First-principles data

| Compound | Symmetry | Theory | Result | lab value |
|---|---|---|---|---|
| hexagonal DyBS3 | P6_3/m | DFT (r2SCAN) | formation enthalpy -1.33 eV/atom | - |
| orthorhombic Cu2SO4 | Fddd | r2SCAN+rVV10 | bulk modulus 72 GPa | - |
| Mg5PbBi2 | R-3m | PET-OMAD, quasi-harmonic to first order (on a structure that the potential relaxed and DFT didn't) | MLIP-predicted CLTE at room temperature, averaged over the three axes 18.5 ×10⁻⁶ K⁻¹; Grüneisen γ (300 K, ML potential) 1.41; MLIP-predicted coefficient of thermal expansion αa at room temperature 29.6 ×10⁻⁶ K⁻¹; MLIP-predicted axial thermal expansion coefficient αb at room temperature 29.6 ×10⁻⁶ K⁻¹; thermal expansion coefficient along the c axis at room temperature from a machine-learned potential -3.9 ×10⁻⁶ K⁻¹ | - |
| KPd3Pb2 | P6/mmm | DFT (r2SCAN) | formation enthalpy -0.28 eV/atom | - |
| rhombohedral EuMg(CO3)2 | R-3c | DFT (r2SCAN) | V/N 11.4 Å^3/atom | - |
| tetragonal LiB3C | P4/mbm | DFT (r2SCAN) | mass density 1.95 g/cc; crystal binding energy relative to isolated atoms 5.77 eV/atom; DOS at the Fermi level 0.005 per eV per atom | - |
| C15 NaPt2 | Fd-3m | DFT (r2SCAN) | V/N 17.6 Å^3/atom | volume = 17.45 Å³/atom (diffraction) |
| tetragonal Rb3CuO2 | P4_2/mnm | an optimally tuned hybrid (PBE-based, with a spin-orbit correction) | offset of the lowest direct gap above the band gap, calculated with the optimally tuned hybrid 0.00 eV | - |